Calculated properties

According to PBEsol, a (10-10) film of Li3YAs2 (about 11 Å thick (on the ordered crystal's own axes)) has an a of 4.191 Å, a lattice parameter b of 6.694 Å, a mean nearest-neighbour distance of 2.569 Å and a geometric thickness (center to center of the outermost atoms) of 10.13 Å.
At the r2SCAN level, a Cl dopant on an O site (next to 4 Mg and 2 Ni) in NiMgO2 (#47) (1/24 substitution) shows an a of 2.994 Å, a lattice parameter b of 2.994 Å, a unit-cell parameter c of 4.200 Å, an average distance from the dopant site to its 6 nearest neighbors of 2.297 Å and a ΔV_atom/V_atom of 3.371 %.
According to r2SCAN, Ca2GaBi4 (I4/mmm) has an a of 6.716 Å and a unit-cell parameter c of 9.647 Å.
According to r2SCAN, AuRbI4O12 (#5) has an a of 13.65 Å, a lattice parameter b of 5.543 Å and a unit-cell parameter c of 8.402 Å. In experiments on AuRbI4O12 (C2), a = 13.538, b = 5.474, c = 8.394 Å (single crystal, 293 K, single-crystal X-ray diffraction, on the paper's own axes).